First-principles data

Crystal, Symmetry, System, Functional, Remark, Electron effective mass [electron masses], experimental value
YAgSTe, #25, +1% biaxial strain in the (001) plane, GLLB-SC, -, 0.47, -
wurtzite gallium mononitride, -, +1.5% biaxial strain in the (0001) plane, PBE+D3(BJ), -, 0.15, "unstrained GaN (wurtzite, P63mc): electron mass 0.23 m_e (infrared spectroscopy)"
WMoO₆, #6, -, revPBE, doubtful, 0.84, -
Na₃LiZn₂S₄, #44, +2.4% uniaxial strain along [100], PBE, -, 0.23, -